First-principles data

W2Mo2S7Se, sheet, +0.5% biaxial strain in its plane | DFT (PBEsol) (remark: doubtful) | ionization potential 5.67 eV
Ga2GeMgN4 (No. 82) | DFT (PBEsol) | cell parameter a 4.504 Å | lattice constant c 9.098 Å | theoretical density 5.261 g/cc | avg. NN distance rNN 1.919 Å | shortest Ge–X distance (X in the first shell) 1.880 Å | first-shell Ge bond distance (max.) 1.880 Å
AgIr2Ni (No. 99) | DFT (PBEsol) | calculated energy gap 0.00 eV
Y2HfTiO7 (Cm), -2% biaxial strain in the (010) plane | DFT (PBE) | calculated energy gap 4.18 eV
O6PbSn2Zr (No. 123) | DFT (PBEsol) | V/N 14.7 Å3/atom
GaTe (No. 186) | MACE-MPA-0+D3(BJ) (machine-learned potential) | incompressibility 31 GPa; vs experiment: GaTe (C2/m): bulk modulus 36.1 GPa (high-pressure diffraction)
TaWN2 (Pmm2), -0.5% biaxial strain in the (010) plane | DFT (PBEsol) | average DOS within approximately ±0.2 eV of the Fermi level 0.384 states/eV per atom | average Fermi velocity 5.164 10⁵ m/s | energy relative to the unstrained structure 1.404 meV/atom | average in-plane stress (σxx + σyy)/2 (tensile > 0) -4.266 GPa
SrHCl (P4/nmm) | RPBE | wavenumber of the lowest-lying optical phonon at the Brillouin zone centre (negative if imaginary) 90.43 cm^-1 | average ε∞ 3.343 | orientationally averaged refractive index in the long-wavelength limit 1.828 | Δn (ne − no) -0.014
VNb3S4Se4 (P-3m1) | PBE+D3(BJ) | net magnetization 0.05 μB per atom
AuO2Pb (No. 194), -1.6% uniaxial strain along [0001] | DFT (PBEsol) | V/N 18.3 Å3/atom
InN (F-43m) | rev-vdW-DF2 | Voigt–Reuss–Hill shear modulus 48.98 GPa | aggregate Young's modulus Y (VRH) 129.7 GPa | total energy per atom referenced to the wurtzite (B4) structure 8.70 meV/atom | Voigt-Reuss-Hill Poisson ratio ν_VRH 0.324 | hardness (Vickers, empirical estimate) 7.396 GPa | vL (polycrystal) 5.339 km s⁻¹; vs experiment: InN (P63mc): Vickers hardness 11.2 GPa
FeNbO3 (No. 63) | r2SCAN meta-GGA | calculated band gap on the k-point mesh, which may exceed the true gap (0 if below 0.1 eV) 0.00 eV
CoNiCu (I4mm) | MACE-MPA-0 (machine-learned potential) | ΔHf 0.06 eV atom⁻¹
LuN3Y2 (No. 71) | DFT (PBE) | theoretical density 7.612 g/cc | avg. NN distance rNN 2.417 Å | cell parameter a 3.436 Å | unit-cell edge length b 4.862 Å | lattice constant c 10.31 Å | mean Y-site bond distance (CN = 6) 2.438 Å
GeN4Sn2 (No. 11), +5.4% shear strain between [100] and [010] | DFT (PBEsol) | energy relative to the unstrained structure 4.399 meV/atom | τ_shear 1.718 GPa
ordered Hg0.5Zn0.5Te (No. 115) | DFT (PBEsol) | cell parameter a 4.434 Å | lattice constant c 6.304 Å | theoretical density 6.984 g/cc | avg. NN distance rNN 2.683 Å
t-HfO2 | DFT (PBEsol) (remark: doubtful) | avg. NN distance rNN 2.057 Å
Be2CoMn (No. 225) | MACE-MPA-0 (machine-learned potential) | V/N 9.4 Å3/atom
Zn4Ga2O7 (P63/mmc) | DFT (PBEsol) (remark: without LO-TO splitting) | ω_max(Γ) 649 cm^-1
Al2Ru (No. 139), +1% uniaxial strain along [100] | SCAN (remark: without LO-TO splitting) | ω_max(Γ) 463 cm^-1
AlMn2Nb (No. 225), -0.5% biaxial strain in the (001) plane | DFT (PBE) | net magnetization 0.50 μB per atom
AgSb3Ta2 (No. 115) | DFT-LDA | average DOS within approximately ±0.2 eV of the Fermi level 0.503 states/eV per atom
FeSi-type RuSi, at 3 GPa | DFT (PBE) | V/N 13.1 Å3/atom
B4Co3Ni5 (No. 38), -3% biaxial strain in the (001) plane, other dimensions held | DFT (PBE) | avg. NN distance rNN 2.039 Å | first-shell B bond distance (max.) 2.179 Å
MgCd5S6 (P31m), +3% uniaxial strain along [0001] | PET-OMat-S (machine-learned potential) | energy relative to the unstrained structure 4.438 meV/atom | applied uniaxial stress (σ > 0 for tension) 1.923 GPa
N5Sc4Y (No. 12), +2% biaxial strain in the (001) plane, other dimensions held | DFT (PBEsol) | energy relative to the unstrained structure 13.33 meV/atom | average in-plane stress (σxx + σyy)/2 (tensile > 0) 9.001 GPa
WC-type MoN, +2.4% biaxial strain in the (0001) plane, other dimensions held | r2SCAN meta-GGA | average DOS within approximately ±0.2 eV of the Fermi level 0.569 states/eV per atom | average Fermi velocity 6.034 10⁵ m/s | energy relative to the unstrained structure 27.79 meV/atom | average in-plane stress (σxx + σyy)/2 (tensile > 0) 17.47 GPa
CoMgO2 (No. 31) | PBEsol+U (remark: not the ground state; doubtful) | directionally averaged hole effective mass (harmonic mean) 1.153 m_0
BInNP (No. 156) | r²SCAN+rVV10 (remark: doubtful: it includes the strain energy of another functional's geometry) | ΔHf 0.21 eV atom⁻¹
HfZr2Ti3N6 (Cm), +3% biaxial strain in the (001) plane | r2SCAN meta-GGA | cell parameter a 16.64 Å | unit-cell edge length b 3.219 Å | lattice constant c 5.363 Å | theoretical density 7.249 g/cc | avg. NN distance rNN 2.158 Å | shortest N–X distance (X in the first shell) 2.079 Å
CrMoN2 (P-3m1), P-3m1 order with 62% unlike pairs | DFT (PBE) (remark: doubtful: the cells may differ in a second way, such as a distortion that only some of them made, so their differences needn't come from the stated change) | theoretical density 7.957 g/cc | avg. NN distance rNN 2.085 Å | cell parameter a 5.591 Å | lattice constant c 5.426 Å
ordered TiS1.5Se0.5 (No. 156) | rev-vdW-DF2 | theoretical density 3.763 g/cc | avg. NN distance rNN 2.441 Å | cell parameter a 3.417 Å | lattice constant c 11.82 Å | mean Ti-site bond distance (CN = 6) 2.455 Å